Simulation summary

| crystal | space group | system | experiment | functional | volume per atom [Å^3/atom] |
|---|---|---|---|---|---|
| hexagonal diamond elemental tin | - | - | Sn (I41/amd): volume = 27.06 Å³/atom (298 K, diffraction) | GGA-PBE | 37.3 |
| AlInP2 | P-4m2 | - | - | r2SCAN meta-GGA | 22.9 |
| zinc-blende InP | F-43m | +0.75% biaxial strain in the (001) plane | unstrained InP (F-43m): volume = 25.41 Å³/atom (diffraction) | GFN1-xTB (tight binding) | 26.8 |
| NaCdSi | P4/nmm | - | - | GGA-PBEsol | 22.5 |
| aluminium nitride | - | -0.75% (0001) biaxial strain | unstrained AlN (P63mc): volume = 10.43 Å³/atom (diffraction) | GGA-PBEsol | 10.3 |
| W$_{2}$Mo | No. 139 | - | - | r2SCAN meta-GGA | 15.8 |
| BaAu$_{2}$ | No. 191 | -0.5% (10$\bar{1}$0) biaxial strain | unstrained BaAu2 (P6/mmm): volume = 27.44 Å³/atom (diffraction) | GGA-PBEsol | 27.1 |
| hexagonal chromium disilicide | - | - | volume = 12.02 Å³/atom (diffraction) | GGA-PBE | 11.9 |
| YGaN$_{2}$ | No. 115 | -1% (001) biaxial strain | - | GGA-PBEsol | 14.4 |
| NbIr3 | Pm-3m | - | volume = 14.72 Å³/atom (diffraction) | GGA-PBEsol | 14.6 |
| Ta$_{2}$IrCu | No. 139 | - | - | r2SCAN meta-GGA | 15.3 |
| NbMo | Pm-3m | 1 + 1 superlattice | - | MACE-MPA-0 (machine-learned potential) | 16.9 |
| B1 calcium monotelluride | - | - | volume = 31.93 Å³/atom (diffraction) | GGA-PBEsol | 31.1 |
| iridium | - | under an applied pressure of 10 GPa | Ir (Fm-3m) at ambient pressure: volume = 14.15 Å³/atom (diffraction) | GFN1-xTB (tight binding) | 14.6 |
| HfOs | No. 221 | - | volume = 16.99 Å³/atom (diffraction) | PET-OMAD-S (machine-learned potential) | 16.8 |
| Mg4SiGe | P4/mmm | - | - | GGA-PBEsol | 21.3 |